Calculated properties

crystal & space group & system & measured & theory & remark & result \\
\hline
Mo3 S8 Ta1 & P-6m2 & +1.5% [0001] uniaxial strain & - & GFN1-xTB (tight binding) & doubtful: it relaxed to a cell whose proportions differ from the given one's by over 8% & density of states within about 0.4 eV of the Fermi level 0.213 states/eV per atom; energy relative to the unstrained cell 0.946 meV/atom; uniaxial stress, positive in tension 1.110 GPa \\
Ba1 Ca1 O6 Sn2 & P4/mmm & - & - & SevenNet-l3i5+D3(BJ) (machine-learned potential) & - & volume 13.8 Å³/atom \\
Cu3 V13 & P4/mmm & - & - & LDA & - & density of states within about 0.4 eV of the Fermi level 1.233 states/eV per atom \\
Ag3Co3Sn2 & R3m & - & - & PBE & - & formation energy 0.21 eV/atom \\
Co2 Fe3 Ni1 & P-3m1 & (0001) biaxial strain, ε = +0.75% & - & EAM (force field) & - & volume 11.6 Å³/atom \\
Ge3 Ni2 Pd2 Si1 & Pm & uniaxial strain ∥ [100]: +3%, transverse dimensions constant & - & MACE-MPA-0 (machine-learned potential) & - & energy relative to the unstrained cell 7.296 meV/atom; uniaxial stress, positive in tension 5.104 GPa \\
γ-Si3N4 & Fd-3m & +0.75% biaxial strain in the (001) plane & - & r2SCAN+D3(BJ) & - & energy relative to the unstrained cell 1.732 meV/atom; mean in-plane stress, positive in tension 4.625 GPa \\
Cu5 Fe1 Se6 & P3m1 & (0001) biaxial strain, ε = +1.5% & - & PBEsol & - & volume 19.1 Å³/atom \\
As7 In8 P1 & R3 & -1.5% [1-100] uniaxial strain & - & PET-OMat-S+D3(BJ) (machine-learned potential) & - & volume 25.3 Å³/atom \\
Co1 Ni1 Ru1 Si6 & Imm2 & - & - & r2SCAN & - & volume 13.4 Å³/atom \\
Nb4 Te3 & R-3m & - & - & LDA & - & density of states within about 0.2 eV of the Fermi level 1.035 states/eV per atom \\
K6IrCrF12 & R-3m & at 4 GPa & - & PBE & - & largest spin moment on one atom 2.795 μB \\
Li2 N8 Pd2 Pt1 S1 & C2/m & +1.5% [010]/[001] shear strain & - & PBE & - & density of states within about 0.4 eV of the Fermi level 0.569 states/eV per atom; energy relative to the unstrained cell 0.321 meV/atom; shear stress 0.636 GPa \\
Ge1 Mo2 Pb1 Te6 & R3 & (0001) biaxial strain, ε = +2% & - & LDA & - & magnetic moment 0.39 μB/atom \\
tetrataenite (FeNi) & - & under 10 GPa pressure & FeNi (P4/mmm) at ambient pressure: volume = 11.49 Å³/atom (diffraction) & EAM (force field) & - & volume 10.7 Å³/atom \\
S4 Sn1 Zr1 & - & 2D form, uniaxially strained in-plane by +0.8%, normal to a shortest lattice vector & - & PBEsol & - & electron affinity 6.31 eV \\
Bi3 Cl3 Pt4 Tl2 & - & 2D form & - & r2SCAN & doubtful & ionization potential 5.28 eV \\
Al3 As5 Ga2 & R3m & - & - & LDA & - & computed smallest direct gap 0.818 eV \\
cubic inverse perovskite Ca3GeO & - & - & - & MACE-MPA-0 (machine-learned potential) & without LO-TO splitting & highest zone-center phonon 317 cm-1 \\
In1 N2 Sc1 & P4/mmm & +3.6% [110] uniaxial strain & - & LDA & without LO-TO splitting & highest zone-center phonon 540 cm-1 \\
As1 Ga6 Sb5 & Cm & - & - & LDA & doubtful: it includes the strain energy of another functional's geometry & formation energy -0.15 eV/atom \\
Au2 Cu1 In1 Sn1 & P3m1 & (11-20) biaxial strain, ε = -3% & - & PBE & - & density of states within about 0.2 eV of the Fermi level 0.319 states/eV per atom; energy relative to the unstrained cell 6.638 meV/atom; mean in-plane stress, positive in tension -2.158 GPa \\
Cu5 O6 Sn1 & P3m1 & - & - & MACE-MPA-0 (machine-learned potential) & - & formation energy -0.66 eV/atom \\
I1 S1 Sb1 & Pnma & +4.5% [010]/[100] shear strain & unstrained I1 S1 Sb1 (paraelectric, Pnma): smallest direct gap = 1.88 eV (along c, 298 K, E parallel to c, absorption edge) & r2SCAN+rVV10 & - & computed smallest direct gap 1.907 eV \\